Simulation summary

rock-salt lithium fluoride, +2% uniaxial strain along [001] / DFT-PBE / energy relative to the unstrained cell: 0.806 meV/atom / uniaxial stress, positive in tension: 1.488 GPa
antifluorite diberyllium carbide, +3% biaxial strain in the (001) plane / DFT-PBEsol / energy relative to the unstrained cell: 21.08 meV/atom / mean in-plane stress, positive in tension: 15.94 GPa
L12 ScAl3 in Pm-3m, +2.4% biaxial strain in the (111) plane / PET-OMat-S (machine-learned potential) / energy relative to the unstrained cell: 9.975 meV/atom / mean in-plane stress, positive in tension: 3.784 GPa
rock-salt SnTe in Fm-3m / DFT-PBEsol / bulk modulus: 48 GPa; vs measured: bulk modulus = 43.3 GPa (cubic, single crystal, 250 K, from single-crystal elastic constants)
gallium aluminum arsenide Ga$_2$AlAs$_3$ in #119 / GFN1-xTB (tight binding) (remark: without LO-TO splitting) / highest zone-center phonon: 334 cm⁻¹
rubidium hyperoxide in #139 / DFT-PBEsol (remark: doubtful) / resistivity from phonons at 300 K (in the basal plane): 147.1 μΩ cm / resistivity from phonons at 300 K (along c): 36.12 μΩ cm / electron-phonon coupling constant λ: 0.261 / electrons' mean free path at 300 K: 2.320 nm
yttrium indium nitride YInN$_2$ in #115 / PET-OMat-S+D3(BJ) (machine-learned potential) / formation energy: -0.81 eV per atom
NaInO2 in R-3m / PBE+D3(BJ) / electron effective mass: 0.28 electron masses
rock-salt NaCl / DFT-PBEsol / volume: 22.0 Å³ per atom; vs measured: volume = 22.43 Å³/atom (diffraction)
cubic indium(III) phosphide in #216, at 2 GPa / SCAN / volume: 24.8 Å³ per atom; vs measured: InP (F-43m) at ambient pressure: volume = 25.27 Å³/atom (diffraction)
Nb3Ir in Pm-3n / DFT-PBE / density of states within about 0.2 eV of the Fermi level: 0.673 states/eV per atom
SrCP2 in R-3m / DFT-PBEsol / electron effective mass: 0.23 electron masses
cubic mercuric telluride in #216, at 2 GPa / WC / calculated band gap: 0.00 eV; vs measured: HgTe (F-43m) at ambient pressure: band gap = 0 eV (a semimetal, at an unstated temperature)
InAl3P4 in R3m / PET-OMAD-S (machine-learned potential) / elastic constant C44: 32.64 GPa / Poisson's ratio (Hill average): 0.291 / Vickers hardness (empirical estimate): 5.684 GPa / longitudinal speed of sound in a polycrystal: 6.454 km/s / transverse speed of sound in a polycrystal: 3.502 km/s / elastic Debye temperature: 417.6 K
Ti$_2$Pt$_2$GeSi in #115 / DFT-PBEsol / formation energy: -0.94 eV per atom
hafnium zirconium carbide HfZr$_2$C$_3$ in #164, on the lattice of HfTa2C3 / DFT-PBEsol / phonon-limited resistivity at 300 K: 9.4 μΩ cm